Formula	Symmetry	Case	Theory	Remark	Result	experiment
WMoS4	Cm	-	LDA	-	harmonic average of the effective mass of holes over crystal directions 0.648 m₀	-
Bi2Sb2STe5	Pm, monoclinic	-	PBE+D3(BJ)	doubtful: the gap is so narrow that the bands may be inverted	harmonic average of the effective mass of holes over crystal directions 0.104 m₀	-
ordered Bi2Te1.5S1.5	-	nanosheet	PBE+D3(BJ)	doubtful	harmonic average of the effective mass of holes over crystal directions 0.294 m₀	-
NbTaAlYO8	P2, monoclinic	-	PBEsol	-	harmonic average of the effective mass of holes over crystal directions 1.847 m₀	-
Y2ScInAl8N12	Cm	-	PBEsol	-	harmonic average of the effective mass of holes over crystal directions 1.509 m₀; formation energy referenced to the Cm phases of YScAl4N6 and YInAl4N6 -1.539 meV atom⁻¹	-
CdHgZn2Se2S2	Pm	-	PBEsol+D3	-	harmonic average of the effective mass of holes over crystal directions 0.145 m₀	-
SnGe2SiO8	P-1, triclinic	-	PBEsol	-	harmonic average of the effective mass of holes over crystal directions 1.334 m₀; VRH shear modulus G 130.9 GPa; isotropic Young's modulus in the Voigt–Reuss–Hill (VRH) scheme 330.6 GPa; highest Γ-point phonon frequency of the simulation cell 818.8 cm⁻¹; formation energy referenced to the C2/m phases of Ge3SiO8 and Sn3SiO8 27.50 meV atom⁻¹	-
ReMoNbS6	Cm, monoclinic	-	r2SCAN+D3(BJ)-ATM	-	harmonic average of the effective mass of holes over crystal directions 0.887 m₀; VRH shear modulus G 36.04 GPa; isotropic Young's modulus in the Voigt–Reuss–Hill (VRH) scheme 88.43 GPa; Poisson's ratio (Voigt–Reuss–Hill average) 0.227	-
3R-WS2	R3m	-	rev-vdW-DF2	-	harmonic average of the effective mass of holes over crystal directions 0.676 m₀	WS2 (single layer, P63/mmc): hole mass = 0.4 m_e (monolayer, film, 110 K, ARPES)
TiHfSrBaO6	Pmm2, orthorhombic	-	r2SCAN	doubtful	harmonic average of the effective mass of holes over crystal directions 1.288 m₀	-
ZrNCl	R-3m	sheet, 2 layers	vdW-DF-cx	-	harmonic average of the effective mass of holes over crystal directions 1.490 m₀	-
InGaSSe	R3m	-	PBE+D3(BJ)	-	harmonic average of the effective mass of holes over crystal directions 0.246 m₀	-
In2AlGa3N6	P31m, trigonal	-	r2SCAN	-	harmonic average of the effective mass of holes over crystal directions 0.434 m₀; VRH shear modulus G 90.91 GPa; isotropic Young's modulus in the Voigt–Reuss–Hill (VRH) scheme 232.7 GPa; highest Γ-point phonon frequency of the simulation cell 741.0 cm⁻¹; formation energy referenced to the P3m1 phases of GaAlN2 and GaInN2 -18.06 meV atom⁻¹; Poisson's ratio (Voigt–Reuss–Hill average) 0.280	-
LiGaSSe	Pmn21	-	PBEsol	-	harmonic average of the effective mass of holes over crystal directions 0.783 m₀	-
Na2GeS3	Cmc2_1, orthorhombic	-	PBEsol	-	harmonic average of the effective mass of holes over crystal directions 1.317 m₀	-
BiSb5Te9	Cm, monoclinic	nanosheet, 2 layers	PBE+D3(BJ)	-	harmonic average of the effective mass of holes over crystal directions 0.267 m₀	-
Ga3InSeS3	P3m1, trigonal	-	LDA	-	harmonic average of the effective mass of holes over crystal directions 0.278 m₀	-
Sn3Li4GeN4O4	P1, triclinic	-	PBEsol	-	harmonic average of the effective mass of holes over crystal directions 0.816 m₀; formation energy referenced to the Pca21 phases of LiSnNO and LiGeNO 4.605 meV atom⁻¹	-
AlTaO4	Cmmm	-	r2SCAN	-	harmonic average of the effective mass of holes over crystal directions 1.633 m₀	-
Hf2GeSi3N8	Cm	-	PBEsol	-	harmonic average of the effective mass of holes over crystal directions 0.933 m₀	-
In3P2As	I-4m2, tetragonal	-	PBE+D4	-	harmonic average of the effective mass of holes over crystal directions 0.070 m₀	-
BiTlSeTe	R3m, rhombohedral	-	optB88-vdW	doubtful: the gap is so narrow that the bands may be inverted	harmonic average of the effective mass of holes over crystal directions 0.107 m₀	-
Ga3In2Al3N8	P-4, tetragonal	-	PBE+D3(BJ)	doubtful	harmonic average of the effective mass of holes over crystal directions 1.339 m₀	-
Hf2ZrTi2S10	C2	-	rev-vdW-DF2	doubtful: the gap is so narrow that the bands may be inverted	harmonic average of the effective mass of holes over crystal directions 0.513 m₀	-
NbTaLu2O8	P2, monoclinic	-	PBE	-	harmonic average of the effective mass of holes over crystal directions 1.918 m₀; formation energy referenced to the P2/c phases of LuTaO4 and LuNbO4 3.245 meV atom⁻¹	-
HfSiO4	I-4m2, tetragonal	-	r2SCAN	doubtful	harmonic average of the effective mass of holes over crystal directions 4.073 m₀	-
GaIn5As2P4	P1, triclinic	-	r2SCAN	-	harmonic average of the effective mass of holes over crystal directions 0.149 m₀; formation energy referenced to the Cc phases of Ga3AsP2 and In3AsP2 10.25 meV atom⁻¹	-
2H-MoTe2	P6_3/mmc, hexagonal	nanosheet, 3 layers	rVV10	-	harmonic average of the effective mass of holes over crystal directions 1.605 m₀	-
CaH4CdO4	P2/m, monoclinic	-	r2SCAN+D4	doubtful	harmonic average of the effective mass of holes over crystal directions 1.264 m₀	-
YLuLa2O6	Pm, monoclinic	-	PBEsol	doubtful	harmonic average of the effective mass of holes over crystal directions 5.187 m₀	-
GaIn2Al3Te2Se4	-	nanosheet	LDA	-	harmonic average of the effective mass of holes over crystal directions 2.025 m₀; E_mix (reference: In5GaTe2Se4 and Al5GaTe2Se4 sheets of the same type) -6.209 meV atom⁻¹	-
AsP2N5	Cm, monoclinic	-	GLLB-SC	-	harmonic average of the effective mass of holes over crystal directions 1.215 m₀	-